First-principles data

At the GGA-PBEsol level, tetragonal Pd5TlAs (P4/mmm) (uniaxial strain ε = -2% along [100]) shows a volume of 16.1 A^3/atom. According to CHGNet 0.3.0 (machine-learned potential), zinc-blende SiGe (F-43m) has a volume of 22.1 A^3/atom. According to PET-OMat-S (machine-learned potential), rhombohedral AlB4N4P (R3m) has a volume of 8.0 A^3/atom. According to r2SCAN meta-GGA, orthorhombic Ga2AlSb3 (Imm2) has a volume of 29.1 A^3/atom. According to MACE-MPA-0 (machine-learned potential), monoclinic MnCu5 (P2/m) has a volume of 12.4 A^3/atom. According to GGA-PBEsol, rhombohedral Sc3In2N5 (R-3m) (uniaxial strain ε = -3.6% along [0001]) has a volume of 11.5 A^3/atom. According to SevenNet-l3i5 (machine-learned potential), tetragonal GeYSbS4 (I-4m2) has a volume of 23.4 A^3/atom. According to DFT-LDA, rhombohedral PbCdTe2 (R-3m) has a volume of 29.5 A^3/atom. At the PET-OMAD-S+D3(BJ) (machine-learned potential) level, t-Te (+2.4% isotropic strain within the (0001) plane) (remark: doubtful: it relaxed to a cell whose proportions differ from the given one's by over 8%) shows a volume of 29.8 A^3/atom. Experiment gives unstrained Te (P3121) a volume of 34.00 Å³/atom (diffraction). At the GGA-PBEsol level, monoclinic HfZrTi4N6 (C2/m) (uniaxial strain ε = +2.4% along [001]) shows a volume of 10.2 A^3/atom. According to CHGNet 0.3.0 (machine-learned potential), cubic Cd4Se3S (P-43m) (+1% isotropic strain within the (001) plane) has a volume of 29.1 A^3/atom. According to SevenNet-l3i5 (machine-learned potential), trigonal Y2O2Se (P-3m1) (uniaxial strain ε = -2% along [0001]) has a volume of 17.5 A^3/atom.